| Formula | Space group | Case | Method | Remark | Result | lab value |
|---|---|---|---|---|---|---|
| SnPdF<sub>6</sub> | R-3, No. 148 | temperature: 300 | DFT-HSE06 | without scattering by spins | largest eigenvalue of the κ<sub>l</sub> tensor at 300 K (HSE06 + BTE) 4.30 W/mK; κ<sub>L</sub>,avg (300 K, isotopically pure, BTE, HSE06) 3.55 W/mK; a-axis lattice thermal conductivity at 300 K (BTE, HSE06) 3.16 W/mK; bb component of the lattice thermal conductivity tensor at 300 K (BTE with HSE06 force constants) 3.16 W/mK; lattice thermal conductivity along the c axis at 300 K (BTE, HSE06) 4.30 W/mK | - |
| ordered Sn<sub>0.25</sub>Ge<sub>0.5</sub>Si<sub>0.25</sub> | I-42d, No. 122 | - | DFT-HSE06 | - | largest eigenvalue of the κ<sub>l</sub> tensor at 300 K (HSE06 + BTE) 31.46 W/mK | - |
| Be<sub>2</sub>ZnTe<sub>3</sub> | Cc, No. 9 | - | DFT-HSE06 | - | largest eigenvalue of the κ<sub>l</sub> tensor at 300 K (HSE06 + BTE) 18.97 W/mK; increase in lattice thermal conductivity on isotopic purification at 300 K (HSE06) 7.95 % | - |
| CuMg2InS4 | I-42m | - | DFT-HSE06 | - | largest eigenvalue of the κ<sub>l</sub> tensor at 300 K (HSE06 + BTE) 8.10 W/mK | - |
| wurtzite-derived zinc titanium nitride | - | - | DFT-HSE06 | - | largest eigenvalue of the κ<sub>l</sub> tensor at 300 K (HSE06 + BTE) 25.27 W/mK; increase in lattice thermal conductivity on isotopic purification at 300 K (HSE06) 2.9 % | - |
| In5PbSb3Te | P1 | temperature: 300 | DFT-HSE06 | without scattering by electrons; metallic, and in good metals electrons carry most of the heat; the lattice part leaves out scattering by electrons, so may be too high | largest eigenvalue of the κ<sub>l</sub> tensor at 300 K (HSE06 + BTE) 3.79 W/mK; κ<sub>L</sub>,avg (300 K, isotopically pure, BTE, HSE06) 3.68 W/mK; a-axis lattice thermal conductivity at 300 K (BTE, HSE06) 3.76 W/mK; bb component of the lattice thermal conductivity tensor at 300 K (BTE with HSE06 force constants) 3.62 W/mK; lattice thermal conductivity along the c axis at 300 K (BTE, HSE06) 3.65 W/mK | - |
| Zn<sub>2</sub>SiO<sub>5</sub> | Imm2, No. 44 | temperature: 300 | DFT-HSE06 | - | largest eigenvalue of the κ<sub>l</sub> tensor at 300 K (HSE06 + BTE) 10.00 W/mK; κ<sub>L</sub>,avg (300 K, isotopically pure, BTE, HSE06) 9.50 W/mK; fraction of the scattering of heat-carrying phonons arising from four-phonon (4ph) processes in an HSE06 Boltzmann transport calculation at 300 K 12.8 %; phonon mean-free-path at a normalised accumulated thermal conductivity of 0.5 at 300 K (Peierls–Boltzmann equation, HSE06) 110.1 nm; a-axis lattice thermal conductivity at 300 K (BTE, HSE06) 9.69 W/mK; bb component of the lattice thermal conductivity tensor at 300 K (BTE with HSE06 force constants) 8.42 W/mK | - |
| PbFCl-type zirconium oxysulfide | - | temperature: 300 | DFT-HSE06 | - | largest eigenvalue of the κ<sub>l</sub> tensor at 300 K (HSE06 + BTE) 20.15 W/mK; κ<sub>L</sub>,avg (300 K, isotopically pure, BTE, HSE06) 17.66 W/mK; fraction of the scattering of heat-carrying phonons arising from four-phonon (4ph) processes in an HSE06 Boltzmann transport calculation at 300 K 3.3 %; phonon mean-free-path at a normalised accumulated thermal conductivity of 0.5 at 300 K (Peierls–Boltzmann equation, HSE06) 18.9 nm; a-axis lattice thermal conductivity at 300 K (BTE, HSE06) 20.15 W/mK; bb component of the lattice thermal conductivity tensor at 300 K (BTE with HSE06 force constants) 20.15 W/mK | - |
| ordered Mg<sub>0.8</sub>Zn<sub>0.2</sub>S | R3m, No. 160 | temperature: 300 | DFT-HSE06 | - | largest eigenvalue of the κ<sub>l</sub> tensor at 300 K (HSE06 + BTE) 20.36 W/mK; κ<sub>L</sub>,avg (300 K, isotopically pure, BTE, HSE06) 17.82 W/mK; fraction of the scattering of heat-carrying phonons arising from four-phonon (4ph) processes in an HSE06 Boltzmann transport calculation at 300 K 9.6 %; phonon mean-free-path at a normalised accumulated thermal conductivity of 0.5 at 300 K (Peierls–Boltzmann equation, HSE06) 56.3 nm; a-axis lattice thermal conductivity at 300 K (BTE, HSE06) 20.36 W/mK; bb component of the lattice thermal conductivity tensor at 300 K (BTE with HSE06 force constants) 20.36 W/mK | - |
| AgZn2AlTe4 | I-42m | temperature: 300 | DFT-HSE06 | - | largest eigenvalue of the κ<sub>l</sub> tensor at 300 K (HSE06 + BTE) 4.95 W/mK; κ<sub>L</sub>,avg (300 K, isotopically pure, BTE, HSE06) 4.91 W/mK; fraction of the scattering of heat-carrying phonons arising from four-phonon (4ph) processes in an HSE06 Boltzmann transport calculation at 300 K 19.0 %; phonon mean-free-path at a normalised accumulated thermal conductivity of 0.5 at 300 K (Peierls–Boltzmann equation, HSE06) 163.6 nm; a-axis lattice thermal conductivity at 300 K (BTE, HSE06) 4.95 W/mK; bb component of the lattice thermal conductivity tensor at 300 K (BTE with HSE06 force constants) 4.95 W/mK | - |
| AcAsO | P2221 | temperature: 300 | DFT-HSE06 | - | largest eigenvalue of the κ<sub>l</sub> tensor at 300 K (HSE06 + BTE) 3.49 W/mK; κ<sub>L</sub>,avg (300 K, isotopically pure, BTE, HSE06) 2.70 W/mK; fraction of the scattering of heat-carrying phonons arising from four-phonon (4ph) processes in an HSE06 Boltzmann transport calculation at 300 K 5.2 %; phonon mean-free-path at a normalised accumulated thermal conductivity of 0.5 at 300 K (Peierls–Boltzmann equation, HSE06) 27.5 nm; a-axis lattice thermal conductivity at 300 K (BTE, HSE06) 3.15 W/mK; bb component of the lattice thermal conductivity tensor at 300 K (BTE with HSE06 force constants) 1.46 W/mK | - |
| MgAgAs-type NiLuSb | - | temperature: 300 | DFT-HSE06 | - | largest eigenvalue of the κ<sub>l</sub> tensor at 300 K (HSE06 + BTE) 10.84 W/mK; κ<sub>L</sub>,avg (300 K, isotopically pure, BTE, HSE06) 11.06 W/mK; fraction of the scattering of heat-carrying phonons arising from four-phonon (4ph) processes in an HSE06 Boltzmann transport calculation at 300 K 5.7 %; phonon mean-free-path at a normalised accumulated thermal conductivity of 0.5 at 300 K (Peierls–Boltzmann equation, HSE06) 48.8 nm; a-axis lattice thermal conductivity at 300 K (BTE, HSE06) 10.84 W/mK; bb component of the lattice thermal conductivity tensor at 300 K (BTE with HSE06 force constants) 10.84 W/mK | thermal conductivity = 5.9 W/(m K) (polycrystal, 300 K, less the electrons' part, laser flash) |